Computed values

When unstrained SnO2 (P42/mnm) is measured, a = 4.737, c = 3.201 Å (diffraction). When unstrained SnO2 (rutile, P42/mnm) is measured, the density is 6.85 g/cm³. Calculations on rutile tin dioxide (under biaxial strain of -0.75% in the (100) plane) with HSE yield a c lattice constant of 3.169 Å, a crystal density of 6.959 g/cm3, a nearest-neighbor distance averaged over all atoms of 2.055 Å, a shortest center-to-vertex distance in the O coordination polyhedron of 2.055 Å, a largest O–ligand distance in the first coordination shell of 2.061 Å and an out-of-plane strain normal to (100) of 0.950 %.
With r²SCAN, we obtain for Pt4GeTe5 (R-3m) (-1.2% biaxial strain in the (11-20) plane) a c lattice constant of 47.63 Å, a crystal density of 11.39 g/cm3, a nearest-neighbor distance averaged over all atoms of 2.746 Å, a shortest center-to-vertex distance in the Te coordination polyhedron of 2.714 Å, a largest Te–ligand distance in the first coordination shell of 2.908 Å and an out-of-plane strain normal to (11$\bar{2}$0) of 1.175 %.
With r²SCAN, we obtain for Sr$_{2}$PtAuGa$_{12}$ (I4/mmm, No. 139) (under biaxial strain of +3% in the (100) plane) a c lattice constant of 16.60 Å, a crystal density of 7.147 g/cm3, a nearest-neighbor distance averaged over all atoms of 2.672 Å, a shortest center-to-vertex distance in the Au coordination polyhedron of 2.687 Å, a largest Au–ligand distance in the first coordination shell of 2.687 Å and an out-of-plane strain normal to (100) of -2.636 %.
With r²SCAN, we obtain for Ba2Au3In4Ga (P-4m2) (-1.5% biaxial strain in the (100) plane) a c lattice constant of 10.98 Å, a crystal density of 8.927 g/cm3, a nearest-neighbor distance averaged over all atoms of 2.912 Å, a shortest center-to-vertex distance in the In coordination polyhedron of 2.714 Å, a largest In–ligand distance in the first coordination shell of 2.827 Å and an out-of-plane strain normal to (100) of 1.398 %.
In the lab, unstrained LaFeSi (tetragonal layered 111-type, P4/nmm) shows a = 4.11, c = 7.16 Å (powder X-ray diffraction). With r²SCAN, we obtain for LaFeSi (P4/nmm, No. 129) (under biaxial strain of +3% in the (100) plane) a c lattice constant of 7.454 Å, a crystal density of 5.872 g/cm3, a nearest-neighbor distance averaged over all atoms of 2.519 Å, a shortest center-to-vertex distance in the Si coordination polyhedron of 2.298 Å, a largest Si–ligand distance in the first coordination shell of 2.347 Å and an out-of-plane strain normal to (100) of -1.449 %.
Calculations on CrAu$_{6}$In (P4/mmm, No. 123) (alternating spin-up and spin-down (100) planes) with r²SCAN yield a c lattice constant of 8.314 Å, a crystal density of 15.73 g/cm3 and a nearest-neighbor distance averaged over all atoms of 2.876 Å.
Calculations on InCdTiCl6 (P312) with GGA-PBEsol (remark: doubtful) yield a c lattice constant of 6.510 Å.
With r²SCAN, we obtain for CoPt$_{2}$Ni$_{9}$ (P4/mmm, No. 123) (under uniaxial strain of +1.6% in the [100] direction) a c lattice constant of 10.56 Å, a crystal density of 11.73 g/cm3, a nearest-neighbor distance averaged over all atoms of 2.489 Å, a shortest center-to-vertex distance in the Pt coordination polyhedron of 2.546 Å, a largest Pt–ligand distance in the first coordination shell of 2.583 Å and a mean strain normal to the load axis of -0.569 %.
Calculations on C26H10N4 (P-1) with r2SCAN+D3(BJ) yield a c lattice constant of 11.86 Å, a crystal density of 1.450 g/cm3, a nearest-neighbor distance averaged over all atoms of 1.192 Å, a shortest center-to-vertex distance in the C coordination polyhedron of 1.081 Å and a largest C–ligand distance in the first coordination shell of 1.444 Å.
As measured, unstrained ZnO (wurtzite, P63mc) has a = 3.25, c = 5.213 Å (298 K). As measured, unstrained ZnO (zincite, P63mc) has a density of 5.68 g/cm³ (specific gravity). Calculations on zinc oxide (under biaxial strain of -2.4% in the (10$\bar{1}$0) plane) with HSE yield a c lattice constant of 5.110 Å, a crystal density of 5.743 g/cm3, a nearest-neighbor distance averaged over all atoms of 1.970 Å, a shortest center-to-vertex distance in the O coordination polyhedron of 1.970 Å, a largest O–ligand distance in the first coordination shell of 1.981 Å and an out-of-plane strain normal to (10$\bar{1}$0) of 2.621 %.
When unstrained SrCu2O2 (I41/amd) is measured, a = 5.469, c = 9.826 Å (powder) and the density is 5.54 g/cm³ (single crystal, X-ray density, X-ray diffraction). Calculations on SrCu$_{2}$O$_{2}$ (I4$_{1}$/amd, No. 141) (under biaxial strain of -2% in the (100) plane) with HSE yield a c lattice constant of 9.637 Å, a crystal density of 5.610 g/cm3, a nearest-neighbor distance averaged over all atoms of 1.944 Å, a shortest center-to-vertex distance in the O coordination polyhedron of 1.827 Å, a largest O–ligand distance in the first coordination shell of 1.841 Å and an out-of-plane strain normal to (100) of 2.261 %.
Calculations on CdHgS$_{2}$ (R3m, No. 160) (under biaxial strain of +0.75% in the (10$\bar{1}$0) plane) with HSE yield a c lattice constant of 20.57 Å, a crystal density of 6.044 g/cm3, a nearest-neighbor distance averaged over all atoms of 2.559 Å, a shortest center-to-vertex distance in the S coordination polyhedron of 2.553 Å, a largest S–ligand distance in the first coordination shell of 2.569 Å and an out-of-plane strain normal to (10$\bar{1}$0) of -0.795 %.